Calculated properties

- AlCo (Pnma, No. 62): DFT (r2SCAN) density 6.102 g/cm^3, mean NN distance 2.431 angstrom, a-axis length 4.699 angstrom, unit-cell edge length b 4.049 angstrom, unit-cell edge length c 4.916 angstrom, ⟨d⟩ from the Al site to its 11 NNs 2.545 angstrom; vs experiment: AlCo (B2, Pm-3m): density = 6.14 g/cm³ (from lattice parameters)
- C2N2S (Pbca), +3% biaxial strain in the (100) plane: DFT (LDA) computed minimum direct band gap 3.608 eV
- orthorhombic CHN (Imm2): HSE06+D3 m_e* 0.93 m₀
- Sn3Si4Ge7 (R3m, No. 160), 14% unlike-species pairs, R3m ordering: GFN1-xTB (tight binding) atomic volume 25 Å³/atom
- Ba2MnTeO6 (P4/mmm, No. 123): MACE-MPA-0 (machine-learned potential) second-order elastic constant C44 59.61 GPa, Voigt-Reuss-Hill Poisson ratio ν_VRH 0.242, longitudinal sound velocity v_l (polycrystalline) 5.372 km/s, transverse elastic wave velocity in the polycrystal 3.135 km/s, elastic-constant Debye temperature T_D 421.7 K
- CO2 (R-3c): r²SCAN+rVV10 computed E_gap 7.2 eV
- MnB2 (P6/mmm), +2.4% uniaxial strain along [0001]: DFT-PBEsol atomic volume 8 Å³/atom; vs experiment: unstrained MnB2 (P6/mmm): volume = 7.92 Å³/atom (diffraction)
- NbMoW2Ru4Co8 (I4mm, No. 107), under 7.5 GPa: DFT (r2SCAN) electronic density of states near the Fermi level (within about 0.4 eV) 0.755 states/eV per atom